| Formula | Symmetry | System | Functional | Remark | Result | lab value |
|---|---|---|---|---|---|---|
| HgSbTe₂ | P6̄m2 | - | DFT-LDA | - | heat of formation 0.13 eV per atom | - |
| Al₃InSc₂N₆(101̄0) slab | P31m | 9.8 Å film | DFT (PBEsol) | - | surface formation energy 1.51 J/m2 | - |
| Cd₂AsBr | R3m | freestanding sheet, 4 layers | LAK | doubtful | work function φ 4.59 eV | - |
| rutile SnO2 | P42/mnm | (100) surface, 9.7 Å film | DFT (PBE) | - | E_vac − E_VBM 7.99 eV | SnO2 (rutile, P42/mnm): ionisation energy = 8.5 eV |
| YScInN3 | I4mm | - | DFT (PBE) | - | heat of formation -1.05 eV per atom | - |
| PtK₂F₆ | P3̄m1 | - | DFT (PBEsol) | doubtful | unit-cell edge length a 5.713 Å; c-axis length 4.522 Å | a = 5.76, c = 4.64 Å (trigonal) |
| GaScMgO₄ | R3m | - | DFT (PBEsol) | - | theoretical direct band gap 3.301 eV | - |
| Au3PS3 | R3c | - | PBE0@PBE | - | theoretical E_gap 3.04 eV | - |
| SnGe(110) slab | F4̄3m | 4.3 Å film, hydrogen-capped | DFT (PBE) | - | surface energy γ relative to the bulk crystal and gas-phase H₂ 0.291 J/m2 | - |
| B₄P₃N | P4̄3m | - | PET-MAD-S 1.6 (machine-learned potential) | - | atomic volume 10.2 Å^3/atom | - |
| Nb₃TaAs₄O₂₀ | Pm | - | DFT (PBE) | - | average distance between Ta and its 6 nearest neighbours 1.980 Å; average distance between Nb and its 6 nearest neighbours 1.978 Å | - |
| MoTa(100) slab | Cmmm | 8.0 Å film | EAM (force field) | - | surface formation energy 2.49 J/m2 | - |
| WMoO6 | P4mm | neutral O vacancy (next to 1 Mo), 32-atom cell | SCAN | doubtful | total spin moment m_s of the cell 0.444 μB; largest local spin magnetic moment μ_spin 0.186 μB | - |
| Al₃ScN₄(010) slab | Cm | 6.5 Å film | SevenNet-l3i5+D3(BJ) (machine-learned potential) | - | surface formation energy 2.11 J/m2 | - |
| Ge₂Si₅ | C2/m | neutral germanium antisite on the silicon site (Ge_Si) (site 2 of 5), 42-atom cell, Si-rich | DFT (PBE) | - | formation enthalpy -0.05 eV | - |
| In2Ga2Se3Te | P3m1 | neutral In-on-Te antisite, 32-atom cell, from the pure elements | optB86b-vdW | doubtful: it includes the strain energy of another functional's geometry | formation enthalpy 1.30 eV | - |
| Pt₄TeS₃Se₄ | P3 | neutral vacant selenium site (Va_Se) (site 2 of 2), 36-atom cell | DFT (PBEsol) | - | mean outward relaxation of the nearest neighbours around the defect -0.009 Å; largest host-atom relaxation distance 0.089 Å | - |
| GaAl₂In₂ScN₆ | Cm | - | PET-OMat-S (machine-learned potential) | - | atomic volume 13.2 Å^3/atom | - |
| In4AlGaN6 | Cm | - | DFT (PBE) | - | unit-cell edge length a 12.71 Å; lattice constant b 3.424 Å; c-axis length 8.147 Å | - |
| TiZrSe₄ | P2/m | - | r²SCAN+SOC | - | electronic density of states near the Fermi level (within about 0.2 eV) 0.138 states/eV per atom | - |
| IrHfSi₂ | Pmn2₁ | - | DFT (PBEsol) | - | electronic density of states near the Fermi level (within about 0.2 eV) 0.401 states/eV per atom | - |
| cubic Ti₃Sb | - | - | DFT (PBE) | - | unit-cell edge length a 5.221 Å | a = 5.219 Å (Cr3Si type (A15)) |
| In | I4/mmm | (110) surface, 4.9 Å film | r2SCAN meta-GGA | - | work function φ 4.19 eV | In (I4/mmm): work function = 4.09 eV (polycrystal, photoelectric effect) |
| MoWTe₄ | Pmma | freestanding sheet, 1 layer | HSE06@PBE | - | theoretical E_gap 1.62 eV | - |